| Compound | Space group | Case | Theory | Remark | Result | measured |
|---|---|---|---|---|---|---|
| Ir2Ta | Fd-3m | - | DFT-PBEsol | - | enthalpy of formation -0.2 eV atom⁻¹ | - |
| Zr3HfN4 | C2/m | - | vdW-DF2 | - | DOS near E_F (about ±0.2 eV) 0.355 states/eV per atom | - |
| Al7As3Sb4 | R3 | - | SOGGA11 | - | calculated E_gap 0.8 eV | - |
| Ti2MoGe2Si4 | C222 | - | DFT-r2SCAN | - | mean atomic volume 14 A^3/atom | - |
| A15 Cr3Pt | Pm-3n | +2.25% biaxial strain in the (111) plane | PET-OMat-S (machine-learned potential) | - | mean atomic volume 14 A^3/atom | unstrained Cr3Pt (Pm-3n): volume 13.08 Å³/atom (diffraction) |
| La3AsS3 | P21/m | - | WC | doubtful: the gap is so narrow that the bands may be crossed or inverted | calculated E_gap 0.1 eV | - |
| CoMn3 | Immm | - | DFT-r2SCAN | - | calculated density 6.753 g/cm³; avg. NN distance r_NN 2.480 Å; length of lattice vector a 2.989 Å; cell parameter along the b axis 4.266 Å; length of lattice vector c 8.628 Å; ⟨d⟩ from the Mn site to its 8 NNs 2.661 Å | - |
| Sn6Ni3CoY | Cm | -1% biaxial strain in the (001) plane | DFT-r2SCAN | - | longest Y–X distance (X = first-shell neighbor) 3.711 Å; out-of-plane strain normal to (001) 1.538 % | - |
| Pd6Ta7 | R-3m | - | DFT-PBEsol | - | lowest zone-centre optic mode frequency (negative when imaginary) 64.61 cm⁻¹ | - |
| RuTiHf2 | P4/mmm | +1.5% biaxial strain in the (001) plane | DFT-r2SCAN | - | DOS near E_F (about ±0.2 eV) 1.250 states/eV per atom; avg. Fermi velocity v_F 2.956 10⁵ m/s; ⟨σ_∥⟩ (tension positive) 3.722 GPa | - |
| Hf3Sn2Se7Te3 | P3m1 | - | SCAN+rVV10 | - | enthalpy of formation -0.9 eV atom⁻¹ | - |
| Ba3PbSn2O9 | P-3m1 | - | optPBE-vdW | doubtful: it includes the strain energy of another functional's geometry | enthalpy of formation -2.2 eV atom⁻¹ | - |
| TaHf2Ge6 | C222 | - | MACE-MPA-0 (machine-learned potential) | - | mean atomic volume 17 A^3/atom | - |
| Pb3Mg4S6Se | R3m | - | SevenNet-0 (machine-learned potential) | - | mean atomic volume 28 A^3/atom | - |
| TaZr2VSi4 | Pmmm | at 12 GPa | DFT-r2SCAN | - | length of lattice vector a 3.593 Å; cell parameter along the b axis 4.425 Å; length of lattice vector c 7.493 Å; calculated density 7.342 g/cm³; avg. NN distance r_NN 2.553 Å; ⟨d⟩ from the Zr site to its 12 NNs 2.837 Å | - |
| HgGeSe | Pmn21 | +3.6% biaxial strain in the (001) plane | DFT (LDA) | doubtful | elastic strain energy 14.52 meV per atom | - |
| SeO2 (selenium(IV) oxide) | Pmc21 | - | r2SCAN+D3(BJ) | - | calculated E_gap 4.1 eV | - |
| LiCa2AgCl6 | R3 | +1% biaxial strain in the (0001) plane | optPBE-vdW | - | mean atomic volume 25 A^3/atom | - |
| TlZnI3 | C2/m | - | DFT (LDA) | - | strong-absorption onset (α = 10 μm⁻¹) 2.908 eV; reflectance at 589 nm 22.91 %; optical constant n at 589 nm 2.836; optical extinction coefficient at a wavelength of 589 nm 0.000; optical constant n at 193 nm 1.711; optical extinction coefficient at a wavelength of 193 nm 1.643 | - |
| Cu2ZnGeS4 (CZGS) | Ama2 | - | PBEsol+D3 | doubtful: it includes the strain energy of another functional's geometry | relative energy vs. I-4 ordering 9.734 meV per atom | - |
| Na3Ba3As2Bi | P-62m | at 3 GPa | DFT (LDA) | - | CBM effective mass 0.20 m_e | - |
| Mg3Cd2Zn3O8 | Cm | at 3 GPa | WC | - | mean atomic volume 13 A^3/atom | - |
| AgGaO2 | Pna21 | -1% biaxial strain in the (100) plane | DFT-r2SCAN | - | length of lattice vector a 5.624 Å; cell parameter along the b axis 7.105 Å; length of lattice vector c 5.471 Å; calculated density 6.368 g/cm³; avg. NN distance r_NN 1.962 Å; minimum first-shell coordination distance d_min of Ga 1.841 Å | AgGaO2 (Pna21): a = 5.562, b = 7.147, c = 5.469 Å (synchrotron powder XRD, on the paper's own axes) |
| Al4CuCoW2 | R-3m | - | DFT-r2SCAN | - | DOS near E_F (about ±0.2 eV) 0.610 states/eV per atom | - |